compound  space group  system  theory  remark  result  measured
CdTe₂Zn  P3m1  -  PET-OMAD-S (machine-learned potential)  -  volume per atom 31.1 A^3/atom  -
LaPO₄ (lanthanum orthophosphate)  I4₁/amd  -  PET-OMAD-S (machine-learned potential)  without LO-TO splitting  highest Γ-point phonon frequency 988 cm^-1  LaPO4 (P21/c): highest zone-centre phonon = 1092 cm⁻¹ (powder, 295 K, infrared absorption)
defect chalcopyrite mercury thiogallate  I4̄  -  r2SCAN+D3(BJ)  -  theoretical bandgap 2.14 eV  band gap = 2.84 eV (defect chalcopyrite, 298 K)
RuZr  Pm3̄m  at the lattice parameters of TiRu  DFT-PBEsol  -  average nearest-neighbour interatomic distance 2.637 Å; average of the 8 shortest interatomic distances from the Zr site 2.637 Å  -
MgSiO3  R-3c  -  DFT-PBE  -  ΔEf -2.48 eV/atom  MgSiO3 (I): formation enthalpy = -1548.9 kJ/mol, or -3.2107 eV/atom (298.15 K, HF solution calorimetry)
rock-salt TiN  Fm-3m  +2.4% uniaxial strain along [001]  MACE-MPA-0 (machine-learned potential)  -  volume per atom 9.7 A^3/atom  unstrained TiN (Fm-3m): volume = 9.49 Å³/atom (diffraction)
CuInSe₂ (copper indium diselenide)  I4̄2d  at the lattice parameters of CuInS₂  DFT-PBEsol  -  average nearest-neighbour interatomic distance 2.329 Å; average of the 4 shortest interatomic distances from the Se site 2.387 Å  -
cubic BAs  F-43m  +2.4% biaxial strain in the (111) plane  WC  -  harmonic average of the effective mass of holes over crystal directions 0.247 m_0  -
AlBNP  P3m1  -1.5% uniaxial strain along [1-100]  DFT-PBE  -  volume per atom 11.5 A^3/atom  -
Al₂As₂BP  P3m1  -  DFT-PBEsol  -  lowest ω_opt(Γ) (< 0 if imaginary) 76.42 cm^-1  -
K₈SeTe₃  Pm3̄m  -  PBE0@PBE  -  theoretical bandgap 3.56 eV  -
B₂NP  P3m1  -  GFN1-xTB (tight binding)  -  harmonic average of the effective mass of holes over crystal directions 0.366 m_0; polycrystalline shear modulus in the Voigt-Reuss-Hill approximation 174.3 GPa; VRH Young's modulus 412.8 GPa; elastic stiffness coefficient c11 435.3 GPa; elastic stiffness coefficient c12 85.23 GPa  -
hexagonal close-packed elemental silver  -  starting from hexagonal close packing  optB86b-vdW  -  volume per atom 17.2 A^3/atom  volume = 17.81 Å³/atom (diffraction)
AsIn₂P  P4̄m2  -  DFT (LDA)  -  theoretical bandgap 0.00 eV  -
wurtzite zinc(II) sulfide  P6₃mc  (0001)-plane biaxial strain: -1%  DFT-PBEsol  -  unit cell dimension a 3.741 Å; c-axis lattice parameter 6.242 Å; mass density 4.278 g/cm^3; average nearest-neighbour interatomic distance 2.305 Å; minimum first-shell distance around S 2.305 Å; longest S–X distance (X = first-shell neighbor) 2.315 Å  unstrained ZnS (wurtzite 2H, P63mc): density = 4.09 g/cm³ (X-ray density); unstrained ZnS (wurtzite, P63mc): a = 3.82, c = 6.25 Å
AgCuIn₂Te₄  I4̄  -  DFT (LDA)  -  E_mix (ref. CuInTe₂ and AgInTe₂, both I4̄2d) 2.014 meV per atom  -
GeSiW  I4mm  -  DFT-PBEsol  without LO-TO splitting  highest Γ-point phonon frequency 370 cm^-1  -
Cr3Si-type PtV₃  -  -  DFT-PBEsol  -  bulk modulus 241 GPa  -
Ge₃Ru₂  I4/mmm  -  DFT-PBEsol  -  volume per atom 14.3 A^3/atom  Ge3Ru2 (Pbcn): volume = 14.68 Å³/atom (diffraction)
antifluorite lithia  -  -  GW (G0W0@PBE)  -  theoretical bandgap 7.39 eV  band gap = 8.0 eV
SrCaS2  P4/mmm  -  DFT-PBEsol  -  S-wave velocity of the polycrystalline material 3.408 km s⁻¹; elastic Debye temperature θD 386.0 K  -
WMo2  I4/mmm  -  DFT-PBEsol  -  elastic Debye temperature θD 425.6 K  -
zinc-blende cadmium telluride  F4̄3m  -  bond-order (force field)  -  volume per atom 34.1 A^3/atom  volume = 34.01 Å³/atom (diffraction)
CaRh₂Si₂  I4/mmm  -  PET-OMAD-S (machine-learned potential)  without LO-TO splitting  highest Γ-point phonon frequency 412 cm^-1  -